Task: estimate the GGA-PBEsol result for AlLaPtSi2 (No. 107).
Answer: resistivity times mean free path, ρλ (in the basal plane) 13.38 10⁻¹⁶ Ω m², resistivity times mean free path, ρλ (along c) 24.08 10⁻¹⁶ Ω m², Poisson's ratio (Hill average) 0.297, longitudinal speed of sound in a polycrystal 5.076 km/s, transverse speed of sound in a polycrystal 2.729 km/s and elastic Debye temperature 341.9 K

Task: estimate the r²SCAN result for O2Se (No. 19).
Answer: volume 15 Å³ per atom
When O2Se (P42/mbc) is measured, the volume is 14.65 Å³/atom (173 K, diffraction).

Task: estimate the DFT-LDA result for ReTe2 (P63/mmc).
Answer: lowest optical phonon at the zone centre (negative if imaginary) 26.07 cm⁻¹

Task: estimate the GGA-PBEsol result for beta-Al2TiO5 (Cmcm).
Answer: energy of formation -3.1 eV per atom
Measurements on it find a formation enthalpy of -2625.5 kJ/mol (298 K).